First-principles data

Crystal & Space group & Case & Theory & Remark & Result & experiment \\
\hline
Ta$_8$Nb$_2$B$_5$ & C2/m & - & r2SCAN+rVV10 & - & average DOS within approximately ±0.4 eV of the Fermi level 0.574 states/eV per atom & - \\
wurtzite AlN & - & uniaxially strained by +1% along [1$\bar{1}$00] & GW (G₀W₀@PBE) & - & calculated smallest direct gap 5.568 eV & unstrained AlN (wurtzite, P63mc): band gap = 6.2 eV (298 K) \\
SnO$_2$ & P6$_2$22 & - & HSE06 hybrid DFT & - & calculated band gap 3.7 eV & SnO2 (P42/mnm): band gap = 3.5 eV (n-type electrode) \\
Li$_2$NiAlO$_4$ & C2/m & - & DFT (PBE) & doubtful: it includes the strain energy of another functional's geometry & formation enthalpy -2.0 eV per atom & - \\
ZrPtSi & Pnma & - & DFT (PBE) & - & volume 17 Å³/atom & volume = 16.17 Å³/atom (295 K, diffraction) \\
Bi$_3$InS$_3$Se$_3$ & R3m & +1% isotropic strain within the (001) plane & PBE+D3(BJ) & - & electron effective mass 0.19 m0 & - \\
Ag3Zn3Sn2 & Pmm2 & - & r2SCAN meta-GGA & - & volume 19 Å³/atom & - \\
PtSSe & - & two-dimensional (2D) nanosheet & DFT (PBE) & - & calculated smallest direct gap 1.667 eV & - \\
CoNi$_3$Ge$_2$Si$_2$ & Pm & uniaxially strained by +1.5% along [010] & DFT (PBEsol) & - & average DOS within approximately ±0.2 eV of the Fermi level 0.300 states/eV per atom; total energy per atom referenced to zero strain 0.337 meV atom⁻¹; σ$_{uniaxial}$ (tensile > 0) 0.579 GPa & - \\
CsPbFBr$_2$ & P4/mmm & -2.25% strain along the [110] axis, no transverse cell relaxation & DFT (PBE) & - & electron effective mass 0.25 m0 & - \\
SrSi$_2$ & I4/mmm & - & MACE-MPA-0 (machine-learned potential) & - & formation enthalpy 0.1 eV per atom & SrSi2 (I41/amd): formation enthalpy = -120.9 kJ/mol, or -0.4177 eV/atom (298 K, Knudsen effusion mass spectrometry and weight loss) \\
Ga$_3$AlO$_6$ & R32 & 50% unlike-species pairs, R32 ordering & DFT (PBE) & doubtful: it includes the strain energy of another functional's geometry & formation enthalpy -2.1 eV per atom & - \\
TiSiC$_2$ & R3m & uniaxially strained by +1.6% along [11$\bar{2}$0] & DFT (PBEsol) & - & hole effective mass (harmonic mean over directions) 1.343 m0; total energy per atom referenced to zero strain 2.601 meV atom⁻¹; σ$_{uniaxial}$ (tensile > 0) 4.435 GPa & - \\
cubic perovskite SrTiO$_3$ & - & +1% isotropic strain within the (001) plane & rigid-ion Morse (force field) & - & total energy per atom referenced to zero strain 1.871 meV atom⁻¹; average in-plane stress (σ$_{xx}$ + σ$_{yy}$)/2 (tensile > 0) 2.443 GPa & - \\
BAlAsBi & R3m & - & PET-OMat-S (machine-learned potential) & - & formation enthalpy 0.2 eV per atom & - \\
Bi6Te5Se & P3m1 & - & PBE+D3(BJ) & - & formation enthalpy -0.2 eV per atom & - \\